vdW-DF-cx gives a neutral P antisite on the As site in InGaPAs [P-4m2] (32-site supercell) a calculated widest gap near the Fermi level of 0.403 eV and a calculated gap between filled and empty levels of 0.403 eV.
SevenNet-0 (machine-learned potential) predicts that the Ta3Mo5 (100) surface [I4/mmm] (9.0 Å thick) has a surface energy of 2.47 J/m2.
DFT-LDA predicts that orthorhombic antimony trisulfide has a calculated widest gap near the Fermi level of 1.170 eV and a calculated gap between filled and empty levels of 1.170 eV. Experimentally, it has a band gap of 1.7 eV (0 K).
MACE-MPA-0 (machine-learned potential) gives a neutral Mo-site vacancy (next to 3 C and 3 N) in NbMo3C2N2 [P-6m2] (32-atom cell, chemical potentials of the pure elements) a formation energy of 2.11 eV.
DFT (PBEsol) gives substitutional Sb on the As site in Zr5Pb3As [P63/mcm] (site fraction 1/4) a substitution energy of 1.43 eV.
DFT-LDA gives Co3PdNi4 [R3m] a density of states within about 0.4 eV of the Fermi level of 1.381 states/eV per atom, a spin polarisation near the Fermi level of -56.87 % and a largest spin moment on one atom of 1.716 μB.
r2SCAN meta-GGA predicts that the MoCr (010) surface [Cmmm] (12.8 Å thick) has a density of states within about 0.2 eV of the Fermi level of 0.742 states/eV per atom.
r²SCAN+SOC gives As substituting for Si in Sc3SiC [Pm-3m] (1 in 7) a density of states within about 0.4 eV of the Fermi level of 0.454 states/eV per atom.
DFT (PBEsol) predicts that the α-iron disilicide (101) surface (11.9 Å thick) has a surface energy of 1.83 J/m2.
HSE06 hybrid DFT predicts that the neutral H interstitial in Y3Sc2In2N7 [R3m] (42-site supercell) (remark: doubtful) has a net spin moment of the cell of 0.500 μB and a largest spin moment on one atom of 0.058 μB.
DFT (PBEsol) gives GaAlNP [Pmn21] a formation energy of -0.46 eV/atom.
r2SCAN meta-GGA gives a neutral In antisite on the Co site in InCoTiS3 [P21/m] (36-atom cell, chemical potentials of the pure elements) a formation energy of 1.07 eV.
SevenNet-0 (machine-learned potential) predicts that the (001) surface of YAuSi [Pnma] (11.6 Å film) has a surface energy of 1.19 J/m2.
rVV10 gives a sheet of PbZnTe2 [P3m1] (1 layer) (remark: doubtful) an ionization energy of 5.67 eV.
DFT (PBEsol) gives Ir3CuAl4 [P4/mmm] a calculated band gap of 0.00 eV.
MVS gives Fe2AlB2 [Cmmm] a density of states within about 0.4 eV of the Fermi level of 0.290 states/eV per atom, a spin polarisation near the Fermi level of -32.47 % and a largest spin moment on one atom of 1.810 μB. As measured, it has an ordered moment of 1.22 μB (for Fe, 5 K, SQUID saturation magnetization per Fe atom).